We ran GW (G0W0@PBE) on cubic Li3Bi (space group Fm-3m) and found that its calculated smallest direct gap is 1.873 eV.
We ran r2SCAN meta-GGA on BeLa2Sb2Te (space group P-6m2) and found that its calculated band gap is 0.94 eV.
When 1T-hafnium(IV) selenide is calculated with PBE+D3(BJ), the static dielectric constant is 45.3. In the lab, it shows a static permittivity of 38.2 (CdI2 type, in the basal plane, 298 K, from oscillator fit to reflectance, infrared reflectance).
We ran DFT-LDA on Ga2SbBi (space group P4mm) and found that its formation energy is 0.06 eV per atom.
We ran GGA-PBE on c-boron monoarsenide (under biaxial strain of +0.5% in the (001) plane) and found that its energy relative to the unstrained cell is 0.627 meV/atom and its mean in-plane stress, positive in tension is 1.470 GPa.
We ran LDA (VWN) on ZrSn3Se8 (space group P-3m1) and found that its calculated band gap is 0.19 eV.
When BaPbSn2O6 (space group Amm2) (under biaxial strain of -0.8% in the (001) plane) is calculated with GGA-PBE, the volume is 14.3 Å³ per atom.
We ran r2SCAN meta-GGA on CaCrF4 (space group I4/mcm) (no spin) (remark: doubtful: it includes the strain energy of another functional's geometry) and found that its energy relative to the ferromagnetic start is 3630 meV per Cr atom.
When LuAlO3 (lutetium orthoaluminate) (space group Cm) is calculated with GGA-PBE, the mean distance from the Lu site to its first shell of neighbours is 2.269 Å.
We ran GGA-PBEsol on Mg2PBr (space group P-6m2) (+1.5% [1-100]/[11-20] shear strain) (remark: doubtful: differences from other cells or methods may come from unequal k-meshes, smearings or other settings) and found that its mean electron effective mass is 0.23 electron masses.
We ran PET-OMat-S (machine-learned potential) on Zn7Cu3 (space group C2) and found that its lowest optical phonon at the zone centre (negative if imaginary) is 85.59 cm⁻¹.
We ran GGA-PBE on HfZrTi2Si4 (space group Pmmm) and found that its density of states within about 0.2 eV of the Fermi level is 0.550 states/eV per atom.
When Co2NiCu2 (space group Imm2) is calculated with GGA-PBEsol, the longest distance from Cu to its first shell of neighbours is 2.506 Å.
When In6PAs5 (space group Pm) (+1.5% [001]/[100] shear strain) is calculated with PBE+D4, the energy relative to the unstrained cell is 0.437 meV/atom and the shear stress is 0.326 GPa.
When Ti2SiSn (space group P-6m2) is calculated with r2SCAN meta-GGA, the density of states within about 0.2 eV of the Fermi level is 0.727 states/eV per atom and the mean Fermi velocity is 4.477 10⁵ m/s.
When Pd6Ge2Si (space group P-6) is calculated with DFT-LDA, the density of states within about 0.4 eV of the Fermi level is 0.238 states/eV per atom.
When hexagonal MnNiGe (space group P63/mmc) (+3% uniaxial strain along [1-100], other dimensions held) is calculated with GGA-PBE, the calculated band gap is 0.00 eV.
We ran GGA-PBE on In5P3As2 (space group Cm) (-1.5% [001] uniaxial strain) and found that its volume is 27.4 Å³ per atom.
We ran GGA-PBE on MgCdGa4O8 (space group F-43m) (+2% biaxial strain in the (001) plane) and found that its static dielectric constant is 12.1.
When Al2SeS (space group P-3m1) (P3m1-type order, 0% pairs of dissimilar atoms) is calculated with PBE+D3(BJ), the energy relative to the P-6m2 order with 33% unlike pairs is -0.227 meV/atom.
When Mg2SnSiN4 (space group I-4) (under biaxial strain of -0.75% in the (100) plane) is calculated with GGA-PBE, the energy relative to the unstrained cell is 1.006 meV/atom and the mean in-plane stress, positive in tension is -1.649 GPa.
When TiIrO4 (space group Cmmm) (+0.5% [001] uniaxial strain) is calculated with MACE-MPA-0 (machine-learned potential), the volume is 11.1 Å³ per atom.
When Zn2SeTe (space group R-3m) is calculated with r2SCAN meta-GGA, the lattice constant a is 3.879 Å, the lattice constant c is 19.43 Å, the density is 6.636 g/cm³ and the mean distance to the nearest neighbour is 2.728 Å.
When In2Ga2AlSb5 (space group Imm2) (under biaxial strain of -3% in the (001) plane) is calculated with GGA-PBE, the lattice constant a is 4.387 Å, the lattice constant b is 21.89 Å, the lattice constant c is 6.554 Å, the density is 5.303 g/cm³, the mean distance to the nearest neighbour is 2.701 Å and the shortest distance from Al to its first shell of neighbours is 2.671 Å.
We ran GGA-PBE on rutile SnO2 (space group P42/mnm) (-0.8% uniaxial strain along [001]) and found that its calculated smallest direct gap is 1.127 eV. Experiment gives unstrained SnO2 (rutile, P42/mnm) a band gap of 3.6 eV (single crystal).
We ran GGA-PBEsol on GdCuInO4 (space group I4mm) (at 2 GPa) and found that its volume is 11.9 Å³ per atom.
We ran PET-OMat-S (machine-learned potential) on Mg5HgS6 (space group P3m1) and found that its volume is 23.7 Å³ per atom.
We ran GFN1-xTB (tight binding) on wurtzite GaN (space group P63mc) (+0.5% biaxial strain in the (0001) plane) and found that its volume is 13.1 Å³ per atom. Experiment gives unstrained GaN (P63mc) a volume of 11.52 Å³/atom (diffraction).
When Ti2Si (space group Fd-3m) is calculated with DFT-LDA, the volume is 16.3 Å³ per atom.
When IrRu3Si4 (space group Pm) is calculated with r2SCAN meta-GGA, the density of states within about 0.2 eV of the Fermi level is 0.462 states/eV per atom.
We ran GGA-PBEsol on HfTi2N3 (space group C2/m) (under biaxial strain of +3% in the (001) plane) and found that its volume is 10.5 Å³ per atom.
When Ga3AlN2P2 (space group P3m1) is calculated with r2SCAN meta-GGA (remark: doubtful: it includes the strain energy of another functional's geometry), the formation energy is -0.42 eV per atom.